Computed values

[DFT (PBEsol)] tetragonal Zr₂SiGeO₈ (I-4m2, No. 119): onset of the high-absorption region (α ≥ 10/μm) = 5.033 eV, optical reflectivity at a wavelength of 589 nm = 13.41 %, RI at 589 nm = 2.155, optical extinction coefficient at a wavelength of 589 nm = 0.000, RI at 193 nm = 2.437, optical extinction coefficient at a wavelength of 193 nm = 1.066
[hybrid DFT (HSE06)] double perovskite Ba2MnWO6 (Fm-3m) (remark: not the ground state): maximum local spin moment = 4.196 Bohr magnetons [measured: ordered moment 4.5 μB (for Mn, give or take 0.1, at 2 K, by neutron diffraction, on a powder)]
[DFT (PBEsol)] TeS (P1), at 2 GPa (remark: doubtful): shortest center-to-vertex distance in the S coordination polyhedron = 2.104 angstrom
[DFT (PBEsol)] tetragonal FeAlO₄ (I4₁md, No. 109): heat of formation = -1.90 eV/atom
[DFT (PBEsol)] Li2CrBr4 (C2/m): average electron effective mass = 1.08 m_0
[DFT (r2SCAN)] monoclinic CuAg₂VS₃Se (Cm, No. 8) (remark: without LO-TO splitting): top zone-centre optical mode = 414 1/cm
[DFT (PBEsol)] rhombohedral Sr₃RuS₆ (R-3c, No. 167) (remark: doubtful: the average over energy may be far from the value at the Fermi level itself, and can even change the other way): electronic density of states near the Fermi level (within about 0.4 eV) = 0.530 states/eV per atom
[GFN1-xTB (tight binding)] monoclinic AlB₃P₃As (Cm, No. 8): hole conductivity effective mass (directional harmonic mean) = 0.251 m_0
[DFT (r2SCAN)] monoclinic Pd₅S₅O₃ (Cm, No. 8): electronic density of states near the Fermi level (within about 0.4 eV) = 0.416 states/eV per atom
[hybrid DFT (HSE06)] orthorhombic TiIrO₄ (Pmmm, No. 47) (remark: doubtful: it includes the strain energy of another functional's geometry): heat of formation = -1.93 eV/atom
[MGGAC] rhombohedral Ag₂F₃ (R-3c, No. 167), input structure in space group R-3c: electronic density of states near the Fermi level (within about 0.2 eV) = 0.441 states/eV per atom
[r2SCAN+D3(BJ)] hexagonal Kr (P6₃/mmc, No. 194): mean atomic volume = 46.3 Å^3/atom
[r2SCAN+rVV10] monoclinic InCoI₃ (C2/m, No. 12): heat of formation = -0.57 eV/atom
[DFT (r2SCAN)] rhombohedral CoMn₂TiO₆ (R3, No. 146): incompressibility = 189 GPa
[SG4] trigonal In₃Ga₃P₂As₄ (P3m1, No. 156), (11-20) plane strained biaxially by +0.8%: energy relative to the unstrained structure = 1.013 meV atom⁻¹, average in-plane normal stress (+ tensile, − compressive) = 0.889 GPa
[DFT (r2SCAN)] rhombohedral MgTi₂TaO₆ (R3, No. 146), (0001) plane strained biaxially by +0.8%: cell length a = 5.203 angstrom, lattice parameter c = 13.71 angstrom, ρ = 6.155 g/cm^3, nearest-neighbor distance averaged over all atoms = 2.015 angstrom, shortest center-to-vertex distance in the O coordination polyhedron = 1.976 angstrom, maximum first-shell bond length around oxygen = 2.151 angstrom
[DFT (r2SCAN)] monoclinic Co₃Ru₂Cu₂ (C2/m, No. 12) (remark: doubtful): heat of formation = 0.19 eV/atom
[DFT (PBEsol)] BaScO6I (P312): theoretical VBM–CBM gap = 2.43 eV
[DFT (PBEsol)] Ca2Co2CuO5 (Amm2), +2% biaxial strain in the (001) plane: maximum local spin moment = 1.613 Bohr magnetons, energy relative to the unstrained structure = 3.477 meV atom⁻¹, average in-plane normal stress (+ tensile, − compressive) = 2.496 GPa
[optB86b-vdW] cubic TiFeCoSi (F-43m, No. 216): net magnetic moment μ = 0.25 μ_B/atom [measured: saturation moment per atom 0.3108 μB (magnetometry)]
[WC] orthorhombic ZrNb₃AlN₅ (Imm2, No. 44): electronic density of states near the Fermi level (within about 0.2 eV) = 0.417 states/eV per atom
[rev-vdW-DF2] orthorhombic CF₄ (Fdd2, No. 43) (remark: doubtful): cell length a = 8.545 angstrom, unit cell dimension b = 14.49 angstrom, lattice parameter c = 4.224 angstrom
[DFT-LDA] orthorhombic V₂SSe₃ (Pmn2₁, No. 31): net magnetic moment μ = 0.23 μ_B/atom
[r2SCAN+rVV10] monoclinic C₁₄H₈Se₂ (P2₁/c, No. 14), +2% biaxial strain in (100), no Poisson relaxation (remark: doubtful): hole conductivity effective mass (directional harmonic mean) = 3.158 m_0
[TPSS] tetragonal MgLaIrGe₂ (I-4m2, No. 119), +3.6% axial strain along [001] at fixed cross-section: electronic density of states near the Fermi level (within about 0.2 eV) = 0.486 states/eV per atom, energy relative to the unstrained structure = 13.11 meV atom⁻¹, σ_uniaxial (tensile > 0) = 5.714 GPa
[DFT-LDA] tetragonal MgCdRh₈Zn₄Sn₂ (I4/mmm, No. 139): theoretical VBM–CBM gap = 0.00 eV
[MACE-MPA-0 (machine-learned potential)] monoclinic Ni₃S (C2/m, No. 12), strained +3.6% in shear between [010] and [100]: energy relative to the unstrained structure = 2.474 meV atom⁻¹, shearing stress = 1.823 GPa
[PET-OMat-S (machine-learned potential)] orthorhombic GaAlBi₂ (Pmm2, No. 25), (001) plane strained biaxially by +1.5%: energy relative to the unstrained structure = 2.576 meV atom⁻¹, average in-plane normal stress (+ tensile, − compressive) = 0.820 GPa
[DFT (PBEsol)] monoclinic SnHgSe₂ (Cm, No. 8): heat of formation = -0.17 eV/atom
[SCAN+rVV10] tetragonal Ag₂GaAsSe₄ (I-4, No. 82): mean atomic volume = 26.0 Å^3/atom
[WC] NpNi2Si2 (I4/mmm), +2.25% biaxial strain in the (110) plane: theoretical VBM–CBM gap = 0.00 eV
[DFT (PBEsol)] CaMnAs2 (I4/mmm), at 1.5 GPa: cell length a = 3.852 angstrom, lattice parameter c = 20.45 angstrom, ρ = 5.360 g/cm^3, nearest-neighbor distance averaged over all atoms = 2.651 angstrom, Ca-site bond length averaged over the 8 nearest neighbours = 3.014 angstrom